Calculated properties

compound & space group & system & lab value & theory & remark & highest zone-center phonon [cm-1] \\
\hline
AuAgO & F-43m & - & - & DFT-PBE & without LO-TO splitting & 76 \\
Ba2TiPbO6 & Amm2 & - & - & MACE-MPA-0+D3(BJ) (machine-learned potential) & without LO-TO splitting & 672 \\
antimony triiodide & - & free-standing 2D crystal, under an in-plane biaxial strain of -1.6% & - & PET-OMat-S (machine-learned potential) & without LO-TO splitting & 172 \\
NaAuClBr & R3m & on the lattice of NaAgClBr & - & MACE-MPA-0 (machine-learned potential) & without LO-TO splitting & 159 \\
GaCa4LiAs4 & #8 & +1.6% axial strain in the [001] direction & - & DFT-PBE & without LO-TO splitting & 460 \\
ordered Cd0.5Hg0.5S0.5Se0.5 & #156 & uniaxial ε_[0001] = +1.6%, ε_⊥ = 0 & - & DFT-PBEsol & without LO-TO splitting & 248 \\
CrNaTe2 & #166 & - & - & SevenNet-0 (machine-learned potential) & without LO-TO splitting & 207 \\
HfSiO4 & P-6m2 & +2% biaxial strain in the (10-10) plane, other dimensions held & unstrained HfSiO4 (I41/amd): highest zone-centre phonon 1022 cm⁻¹ (powder, Raman spectroscopy) & DFT-PBEsol & without LO-TO splitting & 1093 \\
ordered Mg0.25Cd0.5Zn0.25Te & #82 & - & - & PET-OMAD-S+D3(BJ) (machine-learned potential) & without LO-TO splitting & 271 \\
AlNbO4 & P-4m2 & - & - & DFT-r2SCAN & without LO-TO splitting & 744 \\
Ti2CO2 & I-4m2 & - & - & MACE-MPA-0 (machine-learned potential) & without LO-TO splitting & 651 \\
wurtzite aluminum nitride & #186 & (0001) biaxial strain, ε_∥ = +1.5%, ε_⊥ = 0 & AlN (F-43m): highest zone-centre phonon 646 cm⁻¹ (film, infrared spectroscopic ellipsometry) & DFT-PBE & without LO-TO splitting & 689 \\
Zn3CuO4 & #6 & - & - & MACE-MPA-0 (machine-learned potential) & without LO-TO splitting & 496 \\
RuCdPSb & #160 & - & - & PET-OMAD-S (machine-learned potential) & without LO-TO splitting & 439 \\
ordered InSb0.25As0.5P0.25 & #111 & - & - & PBE+D3 & without LO-TO splitting & 281 \\
Ge11C & #8 & - & - & SevenNet-0 (machine-learned potential) & without LO-TO splitting & 528 \\
Zn5HgSeTe5 & #156 & - & - & Stillinger-Weber (force field) & without LO-TO splitting & 300 \\
HfSSe & #156 & - & - & optB88-vdW & without LO-TO splitting & 293 \\
B2 nickel monoaluminide & #221 & - & - & EAM (force field) & without LO-TO splitting & 274 \\
ordered PbS0.5Se0.5 & #166 & (0001) plane strained biaxially by +1.5% & - & DFT-PBEsol & without LO-TO splitting & 185 \\
ordered K0.5Li0.5AuS & #38 & - & - & PET-MAD-S 1.6+D3(BJ) (machine-learned potential) & without LO-TO splitting & 338 \\
lithia & #224 & - & Li2O (antifluorite, Fm-3m): highest zone-centre phonon 520 cm⁻¹ (powder, Raman spectroscopy) & LDA+U & without LO-TO splitting & 782 \\
beta-cesium chloride & - & -1% axial strain in the [110] direction & CsCl (Pm-3m): highest zone-centre phonon 101 cm⁻¹ (film, far-infrared transmission) & DFT-PBEsol & without LO-TO splitting & 100 \\
CsCl-type CaTl & Pm-3m & +1.12% shear strain between [001] and [110] & - & DFT-r2SCAN & without LO-TO splitting & 134 \\